DFT results

Q: What does r²SCAN give for tetragonal LaRuGeSi2 [No. 107]?
A: The number of 5d electrons per lanthanum atom in filled states is 2.2, the normalized first moment of the occupied La 5d projected density of states about EF is -2.93 eV, the number of 4f electrons per lanthanum atom in filled states is 0.2, the normalized first moment of the occupied La 4f projected density of states about EF is -1.78 eV, the number of 4d electrons per ruthenium atom in filled states is 7.6 and the normalized first moment of the occupied Ru 4d projected density of states about EF is -2.65 eV.

Task: estimate the r²SCAN result for tetragonal Ba2IrAuGe [No. 129].
Answer: plasma energy ħω_p 1.83 eV, root-mean-square Fermi velocity 2.34 ×10⁵ m/s and ρλ 39.5 ×10⁻¹⁶ Ω m²

Q: What does r²SCAN give for tetragonal LaNi2SnSb [No. 129]?
A: The dNN(Ni–Sb) is 2.55 Å, the dNN(Ni–Sn) is 2.58 Å and the dNN(La–Ni) is 3.29 Å.

Task: estimate the r²SCAN result for monoclinic Na3Ca2RhO6 [No. 12].
Answer: atomic volume 12 Å^3/atom

Q: What does r²SCAN give for Co2IrSi [F-43m]?
A: The calculated energy gap including spin-orbit interaction is 0.00 eV.

Task: estimate the r²SCAN result for triclinic Ba(PF6)F [No. 2].
Answer: stiffness matrix element C11 73.0 GPa, stiffness matrix element C12 17.4 GPa, stiffness matrix element C13 12.2 GPa, stiffness matrix element C22 60.1 GPa, stiffness matrix element C23 24.6 GPa and stiffness matrix element C33 46.6 GPa

Q: What does r²SCAN give for monoclinic Y4FeBi [No. 15]?
A: The dNN(Y–Fe) is 2.88 Å and the dNN(Y–Bi) is 3.25 Å.

Task: estimate the r2SCAN+rVV10 result for triclinic K2Sb2Se3S [No. 1].
Answer: K0 19 GPa

Q: What does r2SCAN+rVV10 give for rhombohedral LiSrTeI [No. 166]?
A: The average net Bader charge per Li atom is 0.88 e, the average net Bader charge per Sr atom is 1.51 e, the average net Bader charge per Te atom is -1.62 e and the average net Bader charge per I atom is -0.77 e.

Task: estimate the HSE result for orthorhombic KPtPaTe3 [No. 63].
Answer: calculated minimum direct band gap 0.94 eV, calculated energy gap including spin-orbit interaction 0.87 eV and calculated minimum direct band gap with spin-orbit coupling 0.94 eV

Q: What does HSE give for orthorhombic Sr4PCl5 [No. 71]?
A: The calculated minimum direct band gap is 2.69 eV and the calculated energy gap including spin-orbit interaction is 2.68 eV.

Task: estimate the r²SCAN result for rhombohedral Ti2NbNi2Zn2 [No. 166].
Answer: imaginary part of the dielectric constant due to interband transitions at 3 eV 17 and imaginary part of the dielectric constant due to interband transitions at 5 eV 9.2

Task: estimate the r2SCAN+rVV10 result for SrBiBS4 [C2/m].
Answer: calculated density 4.49 g/cc

Task: estimate the r2SCAN shifted to the HSE06 gap result for orthorhombic Pr4O4S3 [No. 38] (remark: 4f levels left out).
Answer: direct absorption onset at α = 1 μm⁻¹ 3.69 eV, calculated energy difference ΔE (absorption onset minus band gap) 0.41 eV, direct absorption onset at α = 10 μm⁻¹ 3.81 eV, direct optical absorption coefficient α at λ = 589 nm 0.00 per μm and ideal solar cell efficiency for a 0.5 μm thick absorber with direct absorption only 0.6 %

Q: What does HSE give for Ba3(CN2)2 [Immm]?
A: The calculated band gap is 0.0 eV.

Task: estimate the r²SCAN result for orthorhombic Na2BeH4 [No. 62].
Answer: effective mass of electrons along the crystallographic a axis 0.55 m0, effective mass of electrons along the crystallographic c axis 0.59 m0 and electron mass parallel to the b-axis 0.81 m0

Q: What does r2SCAN+U give for orthoferrite YbFeO3 [Pnma]?
A: The hole mass along the a-axis is 2.7 m0, the hole effective mass along c is 5.1 m0 and the hole effective mass along [010] is 7.4 m0.

Task: estimate the r2SCAN+rVV10 shifted to the HSE06 gap result for orthorhombic HoO(NO3) [No. 54] (remark: 4f levels left out).
Answer: direct absorption onset at α = 1 μm⁻¹ 4.54 eV, calculated energy difference ΔE (absorption onset minus band gap) 0.05 eV, direct absorption onset at α = 10 μm⁻¹ 4.94 eV, direct optical absorption coefficient α at λ = 589 nm 0.00 per μm and ideal solar cell efficiency for a 0.5 μm thick absorber with direct absorption only 0.0 %

Task: estimate the r²SCAN result for tetragonal BaAu6Al [No. 123].
Answer: avg. Bader vol. (Ba) 24.9 Å^3, avg. Bader vol. (Au) 24.0 Å^3 and avg. Bader vol. (Al) 5.7 Å^3

Task: estimate the r²SCAN result for monoclinic Li3NdTb2Se6 [No. 12] (remark: 4f levels left out).
Answer: distance to the convex hull 2 meV/atom and calculated density 5.54 g/cc

Q: What does r²SCAN give for tetragonal Hf4PtAl [No. 97] (remark: metallic, and in good metals electrons carry most of the heat)?
A: The K/G is 4.81, the P-wave velocity VP is 3.67 km s⁻¹, the sound velocity vT (shear mode) is 1.48 km s⁻¹, the mean acoustic wave velocity is 1.68 km s⁻¹, the θD is 184 K and the minimum lattice thermal conductivity is 0.50 W/mK.

Q: What does HSE give for perovskite CoInO3 [No. 62]?
A: The calculated band gap is 3.0 eV.

Q: What does HSE give for orthorhombic Cs5GeP3 [No. 62]?
A: The calculated minimum direct band gap is 1.74 eV and the calculated energy gap including spin-orbit interaction is 1.52 eV.

Q: What does HSE give for tetragonal CaMnSi [No. 129]?
A: The calculated minimum direct band gap is 0.47 eV.

Q: What does r²SCAN give for monoclinic Sc4Sb2AsS [No. 10]?
A: The number of 3d electrons per scandium atom in filled states is 1.8, the normalized first moment of the occupied Sc 3d projected density of states about EF is -2.87 eV, the number of 5s electrons per antimony atom in filled states is 1.6, the normalized first moment of the occupied Sb 5s projected density of states about EF is -9.74 eV, the number of 5p electrons per antimony atom in filled states is 4.0 and the normalized first moment of the occupied Sb 5p projected density of states about EF is -2.82 eV.

Q: What does r2SCAN+U shifted to the HSE06 gap give for cubic TlHg2UF6 [No. 225]?
A: The refractive index n (λ → ∞) is 1.81, the ion-clamped dielectric constant is 3.28, the n(589 nm) is 1.87, the Abbe coefficient is 17, the direct absorption onset at α = 1 μm⁻¹ is 2.97 eV and the calculated energy difference ΔE (absorption onset minus band gap) is 0.16 eV.

Task: estimate the r²SCAN result for tetragonal Ca4MgAg [No. 123].
Answer: rigidity modulus 12.6 GPa, modulus of elasticity 32.3 GPa, Poisson's ratio 0.28, calculated density 2.46 g/cc, bulk modulus (K) 24.8 GPa and A^U 0.54

Task: estimate the r2SCAN+U result for triclinic CrPO4 [No. 2].
Answer: largest sphere-integrated spin magnetic moment 2.40 Bohr magnetons
As measured, CrPO4 (Cmcm) has an ordered moment of 2.55 μB (for Cr, 5 K, powder neutron diffraction).

Q: What does HSE give for tetragonal La3GdCu2O8 [No. 99]?
A: The calculated band gap is 2.2 eV.

Q: What does HSE give for anglesite (PbSO4)?
A: The calculated band gap is 5.6 eV.

Task: estimate the r2SCAN+U result for tetragonal Rb2NpI5Cl [No. 107].
Answer: dNN(Np–Cl) 2.57 Å, dNN(Np–I) 2.97 Å and dNN(Rb–I) 4.09 Å

Q: What does r²SCAN give for orthorhombic Hf2GaGe3 [No. 38]?
A: The rigidity modulus is 82.6 GPa, the modulus of elasticity is 202 GPa, the Poisson's ratio is 0.22, the calculated density is 10.1 g/cc, the bulk modulus (K) is 120 GPa and the A^U is 0.31.